Benchmark for In4Se3 (Pnnm)

Mean speed of sound
- calculated, r2SCAN+rVV10: 1.95 km/s
- calculated, r²SCAN: 1.85 km/s
- expt.: 2.01 km/s (ultrasonic pulse-echo)

Poisson's ratio
- calculated, r2SCAN+rVV10: 0.27
- expt.: 0.25 (powder, ultrasonic sound velocities)

Debye temperature
- calculated, PBE+D3: 186 K
- calculated, RPBE: 129 K
- calculated, revTPSS: 187 K
- calculated, LAK: 174 K
- calculated, GGA-PBEsol: 186 K
- calculated, HSE06+D3: 204 K
- calculated, HSE: 175 K
- calculated, GGA-PBE: 166 K
- calculated, r²SCAN: 180 K
- calculated, LDA: 194 K
- calculated, MS2: 185 K
- calculated, PBE0: 177 K
- calculated, BEEF-vdW: 165 K
- calculated, revPBE: 144 K
- expt.: 198 K (from elastic constants, ultrasonic pulse-echo)

Lattice thermal conductivity at 300 K
- calculated, Slack's formula on r2SCAN's elastic constants: 0.9 W/(m K)
- calculated, r2SCAN+rVV10: 0.81 W/(m K)
- calculated, Boltzmann equation in r2SCAN+rVV10: 0.81 W/(m K)
- calculated, Boltzmann equation in PBEsol: 0.64 W/(m K)
- calculated, Boltzmann equation in r2SCAN: 0.71 W/(m K)
- expt.: 1 W/(m K) (thermal conductivity, polycrystal, 298 K, spark plasma sintered, micron-sized grains)
- expt.: 0.84 W/(m K) (thermal conductivity, polycrystal, 323 K, less the electrons' part, laser flash)

Longitudinal speed of sound
- calculated, GGA-PBEsol: 3.09 km/s
- calculated, optB86b-vdW: 3.05 km/s
- calculated, revPBE+D3: 3.13 km/s
- calculated, LAK: 2.86 km/s
- calculated, GGA-PBE: 2.75 km/s
- calculated, RPBE: 2.07 km/s
- calculated, vdW-DF-cx: 3.13 km/s
- calculated, LDA: 3.23 km/s
- calculated, AM05: 2.91 km/s
- calculated, r2SCAN+rVV10: 3.13 km/s
- calculated, revTPSS: 3.08 km/s
- calculated, BEEF-vdW: 2.73 km/s
- calculated, rVV10: 3.03 km/s
- calculated, r²SCAN: 2.93 km/s
- expt.: 3.15 km/s (polycrystal, ultrasonic measurement)